NbAu2 intermetallic [#191], +3% biaxial strain in the (0001) plane / r2SCAN / lattice parameter a: 4.801 Å / unit cell dimension c: 2.714 Å / volumetric mass density: 14.92 g/cm3 / average nearest-neighbor distance: 2.714 Å / smallest first-neighbour distance of niobium: 2.714 Å / longest Nb bond length in the first coordination shell: 3.086 Å [measured: unstrained NbAu2 (P6/mmm): a = 4.61, c = 2.72 Å (diffraction)]
MnS6F2 [C2/m], spins alternating (010) planes / r²SCAN+rVV10 / lattice parameter a: 8.939 Å / unit-cell parameter b: 10.47 Å / unit cell dimension c: 3.544 Å / volumetric mass density: 2.856 g/cm3 / average nearest-neighbor distance: 2.088 Å